Simulation summary

Compound, Space group, System, Method, Remark, Magnetization M [μ_B/atom], measured
L11 NiCu, -, -, LDA, -, 0.00, -
TaVCN, "P3m1, No. 156", on the lattice of TaNbCN, PW91, -, 0.28, -
TiF2, "Fm-3m, No. 225", -, r²SCAN, -, 0.67, -
D022 VPt3, I4/mmm, -, WC, -, 0.11, "saturation moment per atom = 0.025 μB (4.2 K, high-field magnetization to 150 kOe)"
CoCuGa2, "Fm-3m, No. 225", on the lattice of CoCuAl2, PW91, -, 0.00, -
HfNi2Sn, "Fm-3m, No. 225", on the lattice of TiNi2Sn, GGA-PBEsol, -, 0.00, -
AgRh3, "Pm-3m, No. 221", -, GGA-PBE, doubtful, 0.17, -
NbFeBi, "F-43m, No. 216", on the lattice of NbFeSb, LDA, -, 0.00, -